Calculated properties

crystal  symmetry  case  method  remark  result  experimental value
BaSnF6  Fm-3m  neutral Cu interstitial, 32-atom cell  HSE06+SOC  doubtful  computed largest gap near EF 1.602 eV  -
Bi1 I1 O3 Te1  P2_1/c  -  evGW@r²SCAN  -  computed largest gap near EF 4.511 eV; computed HOMO-LUMO energy gap ΔEHL 4.511 eV  -
Cs2 F6 K1 Rh1  Fm-3m  sodium dopant on a potassium site (NaK), substituted fraction x = 1/4  DFT-HSE06  -  computed largest gap near EF 4.220 eV; computed HOMO-LUMO energy gap ΔEHL 4.220 eV  -
Ge1 O4 Zr1  I4_1/a  silver dopant on a germanium site (AgGe), substituted fraction x = 1/4  DFT-PBEsol  -  computed largest gap near EF 2.607 eV; computed HOMO-LUMO energy gap ΔEHL 0.301 eV  -
SnSi6C7  R3  -  M06-HF  -  computed largest gap near EF 7.186 eV; computed HOMO-LUMO energy gap ΔEHL 7.186 eV  -
Hf1 O8 Si1 Ti2  Cmm2  neutral antisite titanium on the hafnium sublattice (TiHf), supercell size: 48 atoms  DFT-HSE06  -  computed largest gap near EF 3.323 eV; computed HOMO-LUMO energy gap ΔEHL 3.323 eV  -
TiSn4S5Se5  -  sheet  MS-B86bl  -  computed largest gap near EF 0.499 eV; computed HOMO-LUMO energy gap ΔEHL 0.499 eV  -
Ag1 Cu1 K2 Te2  P-6m2  lead dopant on a silver site (PbAg), substituted fraction x = 1/4  DFT-PBEsol  doubtful: the moment doesn't fit the electron count, so bands are partly filled on this k-mesh  computed largest gap near EF 0.609 eV; computed HOMO-LUMO energy gap ΔEHL 0.000 eV  -
2H-WSe2  -  -  DFT-HSE06  -  computed largest gap near EF 1.493 eV; computed HOMO-LUMO energy gap ΔEHL 1.493 eV  band gap = 1.2 eV (n-type)
Mg1 O6 Sn3 Zn2  Pmm2  neutral tin vacancy defect (VSn) (site 1 of 2), supercell size: 24 atoms  HSE06+D3  -  computed largest gap near EF 1.195 eV; computed HOMO-LUMO energy gap ΔEHL 0.338 eV  -
Ga2 Te5  C2/m  -  rVV10  -  computed largest gap near EF 0.358 eV; computed HOMO-LUMO energy gap ΔEHL 0.358 eV  Ga2 Te5 (I4/m): smallest direct gap = 1.36 eV (film, optical absorption corrected for scattering)
As1 In7 P6  P1  neutral antisite phosphorus on the indium sublattice (PIn) (site 1 of 7), supercell size: 28 atoms  DFT-r2SCAN  -  computed largest gap near EF 0.244 eV; computed HOMO-LUMO energy gap ΔEHL 0.106 eV  -
Al10Ge2O19  Cmc21  -  RS-DDH  -  computed largest gap near EF 5.917 eV; computed HOMO-LUMO energy gap ΔEHL 5.917 eV  -
In2SnMoO8  Cmmm  neutral In vacancy, 24-atom cell  DFT-r2SCAN  -  computed largest gap near EF 0.595 eV; computed HOMO-LUMO energy gap ΔEHL 0.553 eV  -
Br4 I2 K2 Te1  C2/m  -  DFT-HSE06  -  computed largest gap near EF 2.451 eV; computed HOMO-LUMO energy gap ΔEHL 2.451 eV  -
CdSiP2  I-42d  Ni substituting for Si, 1 in 8  DFT-PBEsol  -  computed largest gap near EF 0.690 eV; computed HOMO-LUMO energy gap ΔEHL 0.000 eV  undoped CdSiP2 (chalcopyrite, I-42d): band gap = 2.2 eV (298 K)
β-cristobalite SiO2  I-42d  rhenium dopant on a silicon site (ReSi), substituted fraction x = 1/16  DFT-HSE06  -  computed largest gap near EF 3.286 eV; computed HOMO-LUMO energy gap ΔEHL 2.759 eV; net spin magnetization integrated over the cell 1 μB  undoped SiO2 (quartz, P3121): band gap = 9.0 eV (approximate)
Pt5S4Se6  P-3m1  neutral Pt vacancy (site 3 of 3), 60-atom cell  HISS  -  computed largest gap near EF 0.305 eV; computed HOMO-LUMO energy gap ΔEHL 0.305 eV  -
O3 Sc1 V1  Pnma  neutral fluorine interstitial (F_{i}), supercell size: 40 atoms  LC-ωPBE  doubtful  computed largest gap near EF 6.315 eV  -
As2 Ba1 O8 Ti1  C2/m  neutral arsenic vacancy defect (VAs), supercell size: 36 atoms  DSH  -  computed largest gap near EF 5.277 eV; computed HOMO-LUMO energy gap ΔEHL 5.277 eV; net spin magnetization integrated over the cell 1 μB; largest local magnetic moment (spin contribution) 0.354 μB  -
β-BiTaO4  -  -  DFT-r2SCAN  -  computed largest gap near EF 3.242 eV; computed HOMO-LUMO energy gap ΔEHL 3.242 eV  band gap = 2.77 eV (powder, UV-visible diffuse reflectance)
Cs2 F6 Mo1  P-3m1  -  TASK  doubtful: the cell's symmetry or starting geometry may have kept it from a lower structure  computed largest gap near EF 4.502 eV; computed HOMO-LUMO energy gap ΔEHL 0.484 eV  -
Al4 Ca1 O7  C2/c  nickel dopant on an aluminum site (NiAl) (site 2 of 2), substituted fraction x = 1/16  HISS  -  computed largest gap near EF 4.191 eV; computed HOMO-LUMO energy gap ΔEHL 4.191 eV; net spin magnetization integrated over the cell 3 μB; largest local magnetic moment (spin contribution) 2.136 μB  -
S6 Sn1 Ti1 Zr1  P3m1  neutral tin self-interstitial (Sn_{i}), supercell size: 36 atoms  HSE06+D3(BJ)  -  computed largest gap near EF 0.709 eV; computed HOMO-LUMO energy gap ΔEHL 0.000 eV  -
orthorhombic perovskite CaTiO3  -  -  DSH  -  computed largest gap near EF 4.998 eV; computed HOMO-LUMO energy gap ΔEHL 4.998 eV  band gap = 3.4 eV (n-type)
NaAg2AlF6  R-3  -  DD-r²SCANH  -  computed largest gap near EF 7.205 eV; computed HOMO-LUMO energy gap ΔEHL 7.205 eV  -
Cu1 K1 S3 Th1  Cmcm  neutral sulfur vacancy defect (VS) (5-fold site), supercell size: 36 atoms  DFT-PBEsol  doubtful  computed largest gap near EF 0.852 eV  undoped Cu1 K1 S3 Th1 (Cmcm): optical gap = 2.95 eV (at an unstated temperature, by optical spectroscopy)
Hg1 In2 Se2 Te2  C2  gallium dopant on an indium site (GaIn) (site 1 of 2), substituted fraction x = 1/10  r²SCANh+SOC  -  computed largest gap near EF 1.239 eV; computed HOMO-LUMO energy gap ΔEHL 1.239 eV  -
Ca2 Ge1 O4  Fddd  indium dopant on a germanium site (InGe), substituted fraction x = 1/4  DFT-r2SCAN  -  computed largest gap near EF 3.652 eV; computed HOMO-LUMO energy gap ΔEHL 0.064 eV  -
C8 Si7 Sn1  C2  -  DFT-PBEsol  -  computed largest gap near EF 1.394 eV; computed HOMO-LUMO energy gap ΔEHL 1.394 eV  -
O9 Te4  R-3  palladium dopant on a tellurium site (PdTe) (6-fold site), substituted fraction x = 1/8  r²SCAN+rVV10  -  computed largest gap near EF 1.664 eV; computed HOMO-LUMO energy gap ΔEHL 0.000 eV  -
Ca1 H2 O2  P-3m1  neutral oxygen vacancy defect (VO), supercell size: 45 atoms  HISS  -  computed largest gap near EF 6.450 eV; computed HOMO-LUMO energy gap ΔEHL 6.450 eV  -